DFT results

Al4CrMn4Mo4W3 (P-43m, #215) by PBEsol+DMFT (remark: not the ground state) => maximum dynamically screened moment of a d shell in the paramagnetic state 2.264 Bohr magnetons, largest instantaneous d-shell magnetic moment 2.840 Bohr magnetons
Al4Cu2Ni3Pt (P3m1, #156), Ga on the Al site (Ga(Al)) (next to 3 Al, 2 Ni and 3 Pt), site fraction 1/16 by r2SCAN+SOC => density of states within about 0.4 eV of the Fermi energy 0.471 states/eV per atom
PtCu4 (I4/mmm), (110) surface, 3.9 Å film by HSE06 => workfunction 4.95 eV
ordered MoS1.5Te0.5 (Pmc21, #26) by r2SCAN+rVV10 => lattice constant a 3.261 Å, lattice constant b 5.615 Å, lattice parameter c 13.13 Å, mass density 5.741 g cm⁻³, mean nearest-neighbor separation 2.453 Å, average interlayer distance d 6.565 Å
O4PtSn (C2/m, #12), two-dimensional structure, 3-layer slab by rVV10 => directionally averaged hole effective mass (harmonic mean) 2.185 m_e
V5Mo (C2/m), (110) surface, 11.0 Å film by PBEsol => density of states within about 0.2 eV of the Fermi energy 1.524 states/eV per atom
alpha-Cl3Tc by r2SCAN+rVV10 => lattice constant a 10.15 Å [measured: a = 10.104, c = 20.12 Å (140 K, diffraction)]
MgScZr (P4/nmm, #129), neutral O interstitial (O(i)), 24-atom simulation cell by LDA => density of states within about 0.4 eV of the Fermi energy 0.937 states/eV per atom
AuCNi3 (Pm-3m, #221), Ga on the Au site (Ga(Au)), site fraction 1/8 by HSE06 (remark: doubtful: the run may have ended in a false, metastable or unconverged electronic or spin state) => substitution energy -1.91 eV
B2PSb (R3m), (11-20) surface, 8.6 Å film by LAK => EA 4.58 eV
Ru2TaTi (Cmmm, #65), neutral Ru vacancy (V(Ru)) (8-fold site), 24-atom simulation cell by r2SCAN => density of states within about 0.4 eV of the Fermi energy 0.637 states/eV per atom
ordered In0.25Al0.625Ga0.125Te0.5S0.5 (Cm, #8) by TM (remark: doubtful: it includes the strain energy of another functional's geometry) => enthalpy of formation -0.45 eV per atom
V2W3CN4 (P3m1), neutral N vacancy (site 3 of 4), 40-atom cell, from the pure elements by PET-OMat-S (machine-learned potential) => energy of formation 0.73 eV
MoPt2Si3 (Pmc21) by r2SCAN => lattice constant a 3.485 Å, lattice constant b 9.207 Å, lattice parameter c 5.503 Å [measured: a = 3.484, b = 9.151, c = 5.482 Å (293 K, diffraction, on the paper's own axes)]
La2Zn3InAl4 (P-4m2), neutral In-on-La antisite, 30-atom cell by LDA => density of states within about 0.4 eV of the Fermi energy 0.308 states/eV per atom
AgBaTe3V (P21/m, #11) by WC (remark: doubtful: it includes the strain energy of another functional's geometry) => enthalpy of formation -0.69 eV per atom
AlAs3In5Sb3 (Amm2, #38), (110) surface plane, d_slab = 8.2 Å by TM => density of states within about 0.2 eV of the Fermi energy 0.286 states/eV per atom
Sr3In4Ge2 (C2/m), (010) surface, 4.6 Å film by HSE06 (remark: doubtful: it includes the strain energy of another functional's geometry) => surface energy 0.71 J/m^2
BaCoO2 (P3121, #152), neutral H interstitial (H(i)), 36-atom simulation cell by r2SCAN (remark: doubtful) => calculated occupied-unoccupied gap 0.038 eV
WMn2Ga (P4/mmm), (110) surface, 6.3 Å film by HSE06 (remark: doubtful: it includes the strain energy of another functional's geometry) => surface energy 1.56 J/m^2
IrO2 (Pa-3, #205), F on the O site (F(O)), 6.25% F substitution by optB88-vdW => density of states within about 0.4 eV of the Fermi energy 0.604 states/eV per atom
ordered Sr0.25Ca0.75Pt2 (Cm, #8), La on the Ca site (La(Ca)) (next to 1 Ca, 12 Pt and 3 Sr), site fraction 1/9 by PBEsol => substitution energy -0.51 eV
I3InSn (R-3, #148) by MACE-MPA-0 (machine-learned potential) (remark: without LO-TO splitting) => highest-frequency Γ mode without LO–TO splitting 115 1/cm
ordered MgSe0.25Te0.75 (R3m, #160), Br on the Se site (Br(Se)), site fraction 1/4 by PBE0-1/3 (remark: doubtful) => calculated maximum gap around the Fermi energy 2.817 eV, total magnetic moment per cell 0.000 Bohr magnetons, maximum spin magnetic moment on a single atom 0.000 Bohr magnetons
La2Pd2Sn (P4/mbm), (100) surface, 3.9 Å film by r2SCAN => surface energy 1.16 J/m^2
C40 Ge2Ta, (0001) surface plane, d_slab = 11.2 Å by PBEsol => calculated E_g 0.00 eV [measured: bulk Ge2Ta (C40, P6222): band gap 0 eV (a metal, no gap)]
Ir4La3P4 (Immm, #71), neutral N interstitial (N(i)), 33-atom simulation cell by PBEsol => density of states within about 0.4 eV of the Fermi energy 0.412 states/eV per atom
Br3ClH2Sc2 (P3m1, #156), Se on the Br site (Se(Br)) (site 3 of 3), site fraction 1/12 by r2SCAN+D3(BJ) (remark: doubtful: the moment doesn't fit the electron count, so bands are partly filled on this k-mesh) => total magnetic moment per cell 0.888 Bohr magnetons, maximum spin magnetic moment on a single atom 0.343 Bohr magnetons
ringwoodite (Mg2O4Si), Sr on the Mg site (Sr(Mg)), site fraction 1/8 by HSE06 => calculated maximum gap around the Fermi energy 5.768 eV, calculated occupied-unoccupied gap 5.768 eV [measured: undoped Mg2O4Si (forsterite, Pnma): band gap 7.8 eV]
Al4CuMn3 (P4/mmm, #123), neutral Al vacancy (V(Al)) (next to 4 Al, 4 Cu and 4 Mn), 32-atom simulation cell by PBEsol+DMFT => maximum dynamically screened moment of a d shell in the paramagnetic state 2.759 Bohr magnetons, largest instantaneous d-shell magnetic moment 3.098 Bohr magnetons
Co7Ti5 (P-3m1, #164), (10-10) surface plane, d_slab = 12.4 Å by PBEsol => workfunction 4.20 eV
NiCu6 (C2/m), (001) surface, 22.5 Å film by r2SCAN => density of states within about 0.2 eV of the Fermi energy 0.395 states/eV per atom